r²SCAN run on YAu intermetallic (space group Pnma) finished: mean atomic volume = 23.8 Å³/atom; vs experiment: YAu (Pm-3m): volume 22.54 Å³/atom (diffraction)
r²SCAN run on ScNb2Zn6 intermetallic (space group P6/mmm) finished: mean atomic volume = 15.7 Å³/atom
r²SCAN run on WMnIr6 (space group P-6m2) finished: mean atomic volume = 14.2 Å³/atom
r2SCAN+rVV10 run on sodium mercury lead arsenide NaHgPbAs (space group F-43m) finished: mean atomic volume = 24.9 Å³/atom